Computed values

Formula	Symmetry	Case	measured	Method	Remark	Result
NaMgBi	F-43m	-	-	r²SCAN	-	average volume per atom 29.4 Å³/atom
CdMg$_{2}$O$_{3}$	#164	+0.8% biaxial strain in the (10-10) plane	-	revM11	-	computed bandgap energy 9.36 eV
RuO2	P42/mnm	-2.25% biaxial strain in the (001) plane	unstrained RuO2 (P42/mnm): band gap 0 eV (a metal, no gap)	HISS	-	computed bandgap energy 0.00 eV
Ag$_{2}$CsNaSe$_{2}$	#164	-	-	PET-OMAD-S (machine-learned potential)	without LO-TO splitting	highest optical phonon frequency at Γ 170 cm^-1
wurtzite OZn	-	-0.8% biaxial strain in the (11-20) plane	-	PBEsol	-	total energy per atom referenced to zero strain 1.164 meV/atom; ⟨σ$_{∥}$⟩ (tension positive) -1.419 GPa
CSi$_{7}$	#6	-	-	PET-OMat-S (machine-learned potential)	-	average volume per atom 17.5 Å³/atom
Cu2ZnCl4	P-42m	-	-	AM05	-	average volume per atom 21.8 Å³/atom
Al$_{4}$N$_{5}$Sc	#87	-	-	HSE06	-	ΔE$_{f}$ -1.42 eV atom⁻¹
Ca2Ge3O8	C2/m	-	-	SevenNet-0 (machine-learned potential)	-	bulk modulus B 131 GPa
FeGe2	P42/mnm	-	FeGe2 (I4/mcm): band gap 0 eV (metallic, no gap)	AM05+SOC	-	computed bandgap energy 0.00 eV
Pb$_{2}$Te$_{3}$	#166	-	-	r²SCAN	-	near-Fermi-level density of states (DOS, window half-width ≈ 0.2 eV) 0.772 states/eV per atom
half-Heusler AsIrTi	#216	at 8 GPa	-	HSE06	-	frequency of the lowest Γ-point optical mode (negative values denote imaginary frequencies) 227.5 cm^-1
AuBC$_{4}$N$_{4}$	#215	-	-	OFR2	-	computed bandgap energy 3.81 eV
BErPtRh$_{2}$	#123	-	-	HSE06	-	magnetization M 0.60 μ_B/atom
In$_{3}$S$_{3}$Sb	#8	-	-	r2SCAN+SOC	doubtful: it includes the strain energy of another functional's geometry	ΔE$_{f}$ -0.54 eV atom⁻¹
LaO$_{4}$Ta	#88	-	LaO4Ta (Cmc21): volume 13.61 Å³/atom (diffraction)	SevenNet-l3i5+D3(BJ) (machine-learned potential)	-	average volume per atom 14.1 Å³/atom
AgPt$_{2}$Sc	#139	-	-	HSE12s	-	near-Fermi-level density of states (DOS, window half-width ≈ 0.2 eV) 0.276 states/eV per atom; average Fermi velocity 7.825 10⁵ m/s
AsCo$_{3}$Mg$_{2}$	#166	-	-	SevenNet-0 (machine-learned potential)	-	bulk modulus B 121 GPa
Ca4Cu3AuGa2	Cm	+2% biaxial strain in the (001) plane	-	BEEF-vdW	-	computed bandgap energy 0.00 eV
Hf$_{2}$Mo	#139	on the lattice of Nb2Mo	-	PBEsol	-	basal-plane ρλ 5.437 10⁻¹⁶ Ω m²; (ρλ)_c 8.172 10⁻¹⁶ Ω m²
CCsFO$_{3}$Pb	#187	+1.5% biaxial strain in the (0001) plane	unstrained CCsFO3Pb (P-6m2): a = 5.389, c = 5.107 Å	HSE06	-	a-axis length 5.524 Å; length of lattice vector c 4.951 Å; ρ 5.319 g/cm^3; average nearest-neighbor distance 1.887 Å; shortest bond length from C to its first coordination sphere 1.284 Å; maximum distance from C to its first-shell neighbors 1.284 Å
CaLaSi$_{4}$	#119	-	-	LDA	-	near-Fermi-level density of states (DOS, window half-width ≈ 0.2 eV) 0.382 states/eV per atom
Ba$_{2}$GeMn$_{4}$Pb$_{3}$	#38	-	-	r²SCAN	not the ground state	ΔE$_{f}$ -0.34 eV atom⁻¹
ZrAgAl	P-6m2	+1.5% uniaxial strain along [0001]	-	BLYP	-	computed bandgap energy 0.00 eV
CMo$_{3}$NNb	#44	-	-	r²SCAN	-	ΔE$_{f}$ -0.39 eV atom⁻¹
Al$_{3}$CuLiNiY$_{3}$	#174	-	-	MS0	-	near-Fermi-level density of states (DOS, window half-width ≈ 0.2 eV) 0.821 states/eV per atom
P$_{4}$Zr$_{3}$	#220	-	-	r²SCAN	without LO-TO splitting	highest optical phonon frequency at Γ 328 cm^-1
CsKP$_{2}$Zn$_{2}$	#164	-	-	PET-OMat-S (machine-learned potential)	-	frequency of the lowest Γ-point optical mode (negative values denote imaginary frequencies) 44.16 cm^-1; average κ$_{L}$ at room temperature 2.155 W/mK; 300 K lattice thermal conductivity (LTC) transverse to the c axis 2.943 W/mK; c-axis lattice thermal conductivity at room temperature 0.580 W/mK; κ$_{l}$,avg (300 K, no isotope scattering) 2.202 W/mK
CuBrCl	P2/m	-	-	rev-vdW-DF2	-	near-Fermi-level density of states (DOS, window half-width ≈ 0.4 eV) 0.542 states/eV per atom; spin polarisation in the vicinity of the Fermi level -15.58 %; largest local spin magnetic moment μ$_{spin}$ 0.453 Bohr magnetons
Mg$_{4}$P$_{2}$RbSb	#123	-	-	WC	doubtful: it includes the strain energy of another functional's geometry	ΔE$_{f}$ -0.56 eV atom⁻¹
LaYAg2	Fm-3m	-	-	HSE06	-	computed bandgap energy 0.00 eV
VSnO4	I41md	-	-	r²SCAN	-	maximum zone-centre vibrational frequency of the computational cell 794.3 cm^-1; largest local spin magnetic moment μ$_{spin}$ 0.895 Bohr magnetons